Ce5Sm2O13 (R3m) | r2SCAN meta-GGA | formation energy per atom -3.7 eV atom⁻¹
CuSe2 (Pnnm) | r2SCAN meta-GGA | formation energy per atom -0.1 eV atom⁻¹; vs expt.: formation enthalpy -43.1 kJ/mol (at 298 K, by calorimetry)
RaBaSn2O6 (P4/mmm) | r2SCAN meta-GGA | formation energy per atom -2.4 eV atom⁻¹
monoclinic Ba2BiTaO6 | HSE06 hybrid DFT | formation energy per atom -2.6 eV atom⁻¹
LaCoH3 (Pm-3m) | r2SCAN meta-GGA | formation energy per atom -0.4 eV atom⁻¹
yttrium hydride oxide (YHO) (P42/mmc) | r2SCAN meta-GGA | formation energy per atom -2.5 eV atom⁻¹
CoIrH6 (R-3), no spin | r2SCAN meta-GGA | formation energy per atom 0.2 eV atom⁻¹
HgPtO2 (C2/m) | r2SCAN+D4 | formation energy per atom -0.4 eV atom⁻¹
BaMg2Si2 (I4/mmm) | r2SCAN meta-GGA | formation energy per atom -0.4 eV atom⁻¹
Ra4PtGa2 (P-3m1) | r2SCAN meta-GGA | formation energy per atom -0.5 eV atom⁻¹
Ca2PdH4 (I4/mmm) | r2SCAN+rVV10 | formation energy per atom -0.6 eV atom⁻¹
RbErO2 (R-3m) | r2SCAN meta-GGA | formation energy per atom -3.0 eV atom⁻¹